Calculated properties

At the MACE-MPA-0 (machine-learned potential) level, Cu₂InGaO₄ in P3̄m1, no. 164 shows an elastic constant C44 of 27.30 GPa, a νH of 0.347, a longitudinal sound velocity vl (polycrystalline) of 5.579 km s⁻¹, a transverse sound velocity vt of the polycrystalline aggregate of 2.697 km s⁻¹ and a Debye temperature from elastic wave velocities of 384.4 K.
According to GGA-PBEsol, dipotassium diselenide in P6̄2m, no. 189 (fixed KTe cell) has an average nearest-neighbor distance of 2.936 Å and a mean first-shell distance ⟨R⟩ for the Se site of 2.436 Å.
At the Tersoff (force field) level, Ge₅Si₃ in P3m1, no. 156 (+3.6% strain along [11̄00], no Poisson relaxation) (remark: without LO-TO splitting) shows a highest-frequency Γ mode without LO–TO splitting of 478 cm^-1.
At the HSE06@PBE level, Mg₄SeTe₃ in P4̄m2, no. 115 (-0.75% biaxial strain parallel to (100)) shows a calculated direct gap Eg,dir of 2.974 eV.
According to PBE+U, Li₄Mn₃AlO₈ in C2, no. 5 has a ΔEf of -2.35 eV/atom.
At the HSE06@PBE level, monoclinic hafnium oxide in P2₁/c, no. 14 shows a calculated energy band gap of 5.76 eV. When HfO2 (P21/c) is measured, the band gap is 5.8 eV (monoclinic).
According to GGA-PBE, TiW in Cmmm, no. 65 has a calculated density of 11.90 g cm⁻³, an average nearest-neighbor distance of 2.749 Å, an a of 3.172 Å, a b of 4.539 Å, a lattice parameter c of 4.491 Å and a shortest interatomic distance involving W of 2.749 Å.
At the GGA-PBEsol level, Hf₃C₂ in P6₃/mmc, no. 194 shows a mean density of states in a window of roughly ±0.2 eV centred on EF of 0.264 states/eV per atom.
At the PET-MAD-S 1.6 (machine-learned potential) level, LaB6 in Pm-3m (at 2.5 GPa) shows a cell volume per atom of 10.2 A^3/atom. Experiment gives LaB6 (Pm-3m) at ambient pressure a volume of 10.26 Å³/atom (diffraction).
At the PET-OMAD-S (machine-learned potential) level, HZO in P4̄m2, no. 115 (uniaxial strain ε = -1% along [100]) shows an energy difference ΔE with respect to the unstrained lattice of 0.848 meV/atom and a uniaxial stress (+ tensile, − compressive) of -2.476 GPa.
According to PBE+D3(BJ), WVS2Se2 in P3m1 has a cell volume per atom of 18.2 A^3/atom.
According to PBE+D3, iodine in Fmmm, no. 69 has a cell volume per atom of 42.1 A^3/atom. As measured, I (Cmce) has a volume of 41.15 Å³/atom (100 K, diffraction).
According to GGA-PBE, La2Mn3Ge5 in Ibam has a cell volume per atom of 18.9 A^3/atom.
According to GGA-PBE, SbGaAlP3 in Imm2 has a ΔEf of -0.10 eV/atom.
According to GGA-PBE, Fe₃Sn in Fm3̄m, no. 225 (remark: without LO-TO splitting) has a highest-frequency Γ mode without LO–TO splitting of 242 cm^-1.
At the GGA-PBE level, Mo₂Ti₂CN in Pm, no. 6 shows a mean density of states in a window of roughly ±0.2 eV centred on EF of 0.586 states/eV per atom.
According to LDA, ZnCdGaAl₃O₈ in R3m, no. 160 (+0.75% biaxial strain parallel to (0001)) has a calculated direct gap Eg,dir of 2.852 eV.
According to r²SCAN, MnZr₂O₅ in Cmcm, no. 63 has a largest on-site spin moment of 4.540 μB.
According to LDA, LiNbO3-type lithium tantalate (-2.4% biaxial strain parallel to (112̄0)) has a cell volume per atom of 9.8 A^3/atom. In experiments on unstrained LiTaO3 (R3c), the volume is 10.57 Å³/atom (293 K, diffraction).
At the vdW-DF-cx level, a two-dimensional structure of HfZrSe₁₀ (isotropic in-plane strain of +0.5%) shows an energy difference ΔE with respect to the unstrained lattice of 0.504 meV/atom and a mean in-plane 2D stress (positive = tensile) of 0.414 N/m.
At the GGA-PBE level, a sheet of GeS (+1.5% biaxial strain in its plane) shows an electron affinity χ of 3.30 eV.
According to r²SCAN, yttrium nitride in P6̄m2, no. 187 (remark: doubtful: it includes the strain energy of another functional's geometry) has a relative energy (rocksalt phase = 0) of 489.7 meV/atom.
At the PBE0 level, Rb₅PH₂ in P4/mmm, no. 123 shows a calculated direct gap Eg,dir of 1.495 eV.
At the GFN1-xTB (tight binding) level, a two-dimensional structure of NbMo₂ReS₈ (isotropic in-plane strain of +2%) (remark: doubtful: the gap is so narrow that the bands may be inverted) shows an effective mass of electrons of 0.70 m₀.